Calculated properties

| formula | symmetry | system | theory | remark | result | measured |
|---|---|---|---|---|---|---|
| InLiK4F8 | C2/m | - | PBE | - | crystallographic density D_x 2.903 g/cm3; ⟨d_NN⟩ 2.241 Å; unit-cell parameter a 13.98 Å; lattice parameter b 4.210 Å; c-axis length 8.812 Å; β (conventional cell) 108.4 ° | - |
| tellurium-I | - | - | PBE+D3(BJ) | - | average volume per atom 32.1 Å³ per atom | volume 33.94 Å³/atom (diffraction) |
| Ga2MgGeN4 | I-4 | +1.5% (110) biaxial strain | PBEsol | without LO-TO splitting | highest optical phonon frequency at Γ 678 1/cm | - |
| Ba2P | R-3m | - | r2SCAN+D3(BJ) | doubtful | formation energy from the elements -1.02 eV atom⁻¹ | - |
| CrGe2Se3 | Immm | - | SevenNet-l3i5 (machine-learned potential) | - | formation energy from the elements -0.21 eV atom⁻¹ | - |
| rock-salt scandium monosulfide | Fm-3m | - | WC | - | electronic DOS in a window of about ±0.2 eV centered on the Fermi energy 0.508 states/eV per atom; average electron speed at the Fermi level 7.516 10⁵ m/s; polycrystalline shear modulus in the Voigt-Reuss-Hill approximation 59.82 GPa; Young's modulus (Voigt–Reuss–Hill average) 152.0 GPa; single-crystal elastic constant C11 270.6 GPa; single-crystal elastic constant C12 30.19 GPa | - |
| ordered In0.5Sc0.5N | R3m | - | PET-OMat-S (machine-learned potential) | - | single-crystal elastic constant C44 36.71 GPa | - |
| GeSiO4 | I-4 | +2% uniaxial strain along [001] | PET-OMat-S (machine-learned potential) | - | elastic strain energy 1.014 meV atom⁻¹; longitudinal stress in uniaxial tension (+) or compression (−) 1.054 GPa | - |